Simulation summary

| Crystal | Space group | Case | lab value | Functional | Result |
|---|---|---|---|---|---|
| PbO-type FeTe | - | - | - | LDA | net magnetization 1.15 μ_B/atom |
| ZrTiN2 | R-3m | neutral Zr vacancy, 32-atom cell | - | optB86b-vdW | average DOS within approximately ±0.4 eV of the Fermi level 0.327 states/eV per atom |
| hcp Ag | P63/mmc, No. 194 | - | volume 17.81 Å³/atom (diffraction) | WC | V/N 16.8 Å^3/atom |
| ordered MoS0.5Se1.5 | P3m1, No. 156 | - | - | HSEsol | calculated widest band gap in the vicinity of the Fermi level 1.151 eV; calculated gap between the highest occupied and lowest unoccupied levels 1.151 eV |